Q: What does DFT (r2SCAN) give for Ba2IrNiO6 (space group Fm-3m) ((001)-plane biaxial strain: +2%) (remark: doubtful: two programs disagree under PBEsol)?
A: The net moment is 0.50 μB/atom.

Task: estimate the r2SCAN+rVV10 result for Ba2MnZn2As2O2 (space group I4/mmm) (+1% biaxial strain in the (001) plane, other dimensions held).
Answer: net moment 0.54 μB/atom

Task: estimate the PBEsol+SOC result for NaGaVO4 (space group I-4).
Answer: net moment 0.14 μB/atom

Task: estimate the HISS result for KNdSe2 (space group R-3m).
Answer: net moment 0.75 μB/atom

Q: What does DFT (r2SCAN) give for Sr3Fe2O5 (space group Immm) (at p = 6 GPa)?
A: The net moment is 0.71 μB/atom.

Task: estimate the TPSS result for L21 Co2MnGa ((111)-plane biaxial strain: +2%).
Answer: net moment 1.04 μB/atom
When unstrained Co2MnGa (L21 full Heusler (Cu2MnAl type), Fm-3m) is measured, the saturation moment per atom is 1.012 μB (magnetometry).

Q: What does r2SCAN+rVV10 give for Mn2CoIn (space group F-43m) ((111)-plane biaxial strain: -0.5%) (remark: not the ground state)?
A: The net moment is 2.05 μB/atom.
When unstrained Mn2CoIn (F-43m) is measured, the saturation moment per atom is 0.475 μB (polycrystal, 5 K, SQUID).

Task: estimate the r2SCAN+D3(BJ) result for TaWV2S8 (space group Pmm2) (+2.4% (010) biaxial strain, out-of-plane dimension fixed).
Answer: net moment 0.22 μB/atom